Q: What does LDA give for cubic cesium lead bromide (+3% axial strain along [110] at fixed cross-section) (remark: doubtful: the result may have an error that comes from the set-up or the analysis)?
A: The CBM effective mass is 0.21 mₑ.

Q: What does PBE give for monoclinic InScO3 [C2/m, monoclinic] (+1% equibiaxial strain in (010))?
A: The strain energy per atom is 1.975 meV/atom and the average of the two in-plane principal stresses (tension taken as positive) is 2.680 GPa.

Q: What does PBEsol give for monoclinic Co2PtNi [C2/m, monoclinic] (+3.6% equibiaxial strain in (001))?
A: The volume is 12.1 Å3/atom.

Task: estimate the PBE+D3(BJ) result for Ga3AlSb4 [P3m1] (+1.5% shear strain between [1-100] and [11-20]) (remark: doubtful: the gap is so narrow that the bands may be crossed or inverted).
Answer: calculated energy gap 0.07 eV

Q: What does rev-vdW-DF2 give for hexagonal B2NSb [P-6m2, hexagonal]?
A: The theoretical density is 4.156 g/cm3, the mean nearest-neighbour distance is 1.944 Å, the lattice constant a is 3.368 Å, the c-axis lattice parameter is 6.403 Å and the mean bond length between the Sb site and its 3 nearest neighbours is 1.944 Å.

Q: What does PBE+D3(BJ) give for hexagonal MoReS3Se [P-6m2, hexagonal] (+2% equibiaxial strain in (0001))?
A: The strain along the (0001) plane normal is -1.632 %.

Q: What does PBEsol give for CoFeB [Ima2]?
A: The magnetization M is 0.96 μB per atom.

Q: What does rigid-ion Morse (force field) give for orthorhombic Ge2SnSiO8 [Immm, orthorhombic] (remark: without LO-TO splitting)?
A: The highest Γ-point phonon frequency is 1001 cm^-1.

Q: What does PET-MAD-S 1.6 (machine-learned potential) give for cuprite cuprous oxide?
A: The volume is 12.7 Å3/atom.
Experiment gives it a volume of 12.96 Å³/atom (diffraction).

Q: What does r²SCAN give for cubic cobalt (Co) [Im-3m, cubic] (remark: doubtful: it includes the strain energy of another functional's geometry)?
A: The total energy relative to the hexagonal close-packed (A3) phase is -43.78 meV/atom.

Q: What does LDA (VWN) give for trigonal HfSnS2Se2 [P3m1, trigonal] (-2.4% equibiaxial strain in (0001)) (remark: doubtful: the gap is so narrow that the bands may be crossed or inverted)?
A: The calculated energy gap is 0.10 eV.

Task: estimate the MACE-MPA-0 (machine-learned potential) result for orthorhombic sodium bismuth sulfide (NaBiS2) [Cccm, orthorhombic].
Answer: bulk elastic modulus 42 GPa

Q: What does PBE give for TaNbO5 [P2/m] (remark: doubtful: it includes the strain energy of another functional's geometry)?
A: The E_form is -2.73 eV/atom.

Task: estimate the PBE result for orthorhombic Hf3TiC4 [Cmmm, orthorhombic].
Answer: volume 12.0 Å3/atom

Q: What does PBE give for rhombohedral In3B2As2Sb3 [R3m, rhombohedral]?
A: The theoretical density is 5.458 g/cm3, the mean nearest-neighbour distance is 2.486 Å, the lattice constant a is 4.179 Å, the c-axis lattice parameter is 53.18 Å and the mean bond length between the B site and its 4 nearest neighbours is 2.398 Å.

Q: What does PBEsol give for monoclinic silver chromite (AgCrO2) [C2/m, monoclinic] (+1.5% equibiaxial strain in (010))?
A: The volume is 11.7 Å3/atom.
In the lab, unstrained AgCrO2 (R-3m) shows a volume of 11.90 Å³/atom (diffraction).

Q: What does PBEsol give for hexagonal diplatinum silicide (Pt2Si) [P6_3/mmc, hexagonal] (in the Ni2Si lattice)?
A: The mean nearest-neighbour distance is 2.309 Å and the mean first-shell distance at the Pt site is 2.497 Å.

Task: estimate the PBE result for tetragonal Ba2SnTiO6 [P4mm, tetragonal] (remark: without LO-TO splitting).
Answer: highest Γ-point phonon frequency 692 cm^-1

Q: What does PBEsol give for monoclinic Mg3Zn3Al4N8 [C2, monoclinic] ([010] axis strained uniaxially by +3%)?
A: The volume is 11.2 Å3/atom.

Q: What does HSE06@PBE give for tetragonal SnGeO2 [P4/nmm, tetragonal]?
A: The calculated energy gap is 1.49 eV.

Q: What does PET-OMat-S (machine-learned potential) give for hexagonal Y2Mn2N3Cl3 [P-6m2, hexagonal]?
A: The elastic tensor component C44 is 13.11 GPa.

Task: estimate the PET-OMat-S (machine-learned potential) result for tetragonal Sc2VS4Cl2 [I4/mmm, tetragonal].
Answer: volume 28.6 Å3/atom

Task: estimate the PBEsol result for tetragonal Hf2ZrNbO8 [P-4m2, tetragonal] (remark: doubtful).
Answer: density of states N(E) averaged over approximately E_F ± 0.4 eV 0.258 states/eV per atom

Task: estimate the PBE result for GeSiN2O [Cm].
Answer: volume 13.2 Å3/atom